{"compound": "hexagonal Mo3Ru5", "space_group": "P-6m2", "system": "(11-20) surface plane, 4.1 Å thin film", "method": "r2SCAN", "calculated energy band gap [eV]": 0.00}
{"compound": "monoclinic Ba2ThCu2S5", "space_group": "C2/m", "system": "(0 1 0) surface plane, 8.1 Å thin film", "method": "HSE06", "calculated energy band gap [eV]": 2.17, "lab value": "bulk Ba2ThCu2S5 (C2/m): band gap = 1.86 eV (single crystal, single-crystal optical measurement)"}
{"compound": "Sr2TiSnO6", "space_group": "Fm-3m", "method": "HSE06", "calculated energy band gap [eV]": 4.88}
{"compound": "tetragonal Cu2STe", "space_group": "I-42d", "method": "HSE06", "calculated energy band gap [eV]": 0.00}
{"compound": "MnAu4Ag", "space_group": "P4/mmm", "method": "PBEsol", "remark": "not the ground state", "calculated energy band gap [eV]": 0.00}
{"compound": "monoclinic VNbO4", "space_group": "C2/m", "method": "HISS", "calculated energy band gap [eV]": 3.91}
{"compound": "monoclinic Zr2SeTe3", "space_group": "Pm", "method": "r2SCAN", "calculated energy band gap [eV]": 0.00}
{"compound": "Mg2Zr2Zn", "system": "(001) thin film, slab thickness of about 10 Å, indexed in the ordered cell, Mg atoms nearest the surface replaced with Hg", "method": "HSE06", "calculated energy band gap [eV]": 0.00}
{"compound": "HgP2", "space_group": "P43212", "system": "(100) surface, 7.9 Å film", "method": "HSE06", "calculated energy band gap [eV]": 0.15}
{"compound": "inverse trirutile Cr2TeO6", "method": "r²SCAN+rVV10", "calculated energy band gap [eV]": 1.33}
{"compound": "rhombohedral SrSnS3", "space_group": "R-3", "system": "(11-20) surface plane, 6.8 Å thin film", "method": "HSEsol", "calculated energy band gap [eV]": 2.14}
{"compound": "rhombohedral Pb2CdSnSe4", "space_group": "R3m", "method": "HSE12", "calculated energy band gap [eV]": 0.80}
{"compound": "orthorhombic YLuNi2In4", "space_group": "Amm2", "method": "PBEsol", "calculated energy band gap [eV]": 0.00}
{"compound": "SrGeF", "system": "(11-20) thin film, slab thickness of about 8 Å, indexed in the ordered cell, Ge atoms nearest the surface replaced with Si", "method": "rMS-RPBEl", "calculated energy band gap [eV]": 0.43}
{"compound": "scheelite hafnium germanate", "system": "(1 0 1) surface plane, 8.8 Å thin film", "method": "HSE06", "calculated energy band gap [eV]": 5.01}
{"compound": "Mg4RhAu2Ag", "space_group": "R-3m", "system": "(11-20) surface, 11.3 Å film", "method": "HSE06", "calculated energy band gap [eV]": 0.00}
{"compound": "tetragonal Hf4NiGe", "space_group": "I422", "system": "(1 0 0) surface plane, 12.9 Å thin film", "method": "optB86b-vdW", "calculated energy band gap [eV]": 0.00}
{"compound": "cubic Ba2OsH6", "space_group": "Fm-3m", "system": "(1 1 1) surface plane, 9.2 Å thin film", "method": "N12-SX", "calculated energy band gap [eV]": 1.87}
{"compound": "NiZnAl4", "space_group": "I41/amd", "system": "(110) surface, 4.1 Å film", "method": "PBEsol", "calculated energy band gap [eV]": 0.00}
{"compound": "monoclinic In3Al2P5", "space_group": "Cm", "system": "(0 1 0) surface plane, 6.1 Å thin film", "method": "r²SCAN+D4", "calculated energy band gap [eV]": 0.98, "lab value": "In3Al2P5 (alloy, P63mc): band gap = 2.23 eV (nanostructure, 300 K, photoluminescence)"}
{"compound": "CuInS2", "space_group": "Pnma", "system": "(100) surface, 6.4 Å film", "method": "HSE03+SOC", "calculated energy band gap [eV]": 2.06, "lab value": "bulk CuInS2 (tetragonal, I-42d): band gap = 1.5 eV (direct)"}
{"compound": "orthorhombic YbNiGa", "space_group": "Pnma", "system": "(0 0 1) surface plane, 14.7 Å thin film", "method": "HSEsol", "calculated energy band gap [eV]": 0.00}
{"compound": "Hf3S4SeTe", "space_group": "Cm", "method": "vdW-DF3-opt2", "calculated energy band gap [eV]": 0.00}
{"compound": "hexagonal Au2Cu3In", "space_group": "P-62m", "system": "(10-10) surface plane, 4.2 Å thin film", "method": "HSE06", "calculated energy band gap [eV]": 0.00}
{"compound": "monoclinic LaGa3", "space_group": "C2/m", "system": "(0 1 0) surface plane, 10.6 Å thin film", "method": "PBEsol", "calculated energy band gap [eV]": 0.00}
{"compound": "monoclinic Au6Ag2Zn3", "space_group": "C2/m", "system": "(1 0 0) surface plane, 9.2 Å thin film", "method": "HSE03", "calculated energy band gap [eV]": 0.00}
{"compound": "perovskite SrIrO3", "space_group": "Pnma", "system": "(1 0 0) surface plane, 11.2 Å thin film", "method": "MS-B86bl", "calculated energy band gap [eV]": 0.00, "lab value": "bulk SrIrO3 (Pnma): band gap = 0 eV (a metal, no gap)"}
{"compound": "TaWO4", "system": "(100) thin film, t_film ≈ 8 Å, surface ∥ parent {001}_tet", "method": "PBEsol", "calculated energy band gap [eV]": 0.00}
{"compound": "monoclinic Ba3IrO6", "space_group": "C2/m", "method": "sX-LDA", "calculated energy band gap [eV]": 1.36}
{"compound": "Na3H2I", "system": "(100) thin film, slab thickness of about 9 Å, indexed in the ordered cell, Na atoms nearest the surface replaced with Rb", "method": "HSE06", "calculated energy band gap [eV]": 3.60}
{"compound": "hexagonal Ni2AuIn", "space_group": "P6mm", "system": "(10-10) surface plane, 5.8 Å thin film", "method": "r2SCAN", "calculated energy band gap [eV]": 0.00}
{"compound": "tetragonal Y2Pt2Sn", "space_group": "P4/mbm", "system": "(1 0 0) surface plane, 7.6 Å thin film", "method": "HISS+SOC", "calculated energy band gap [eV]": 0.00}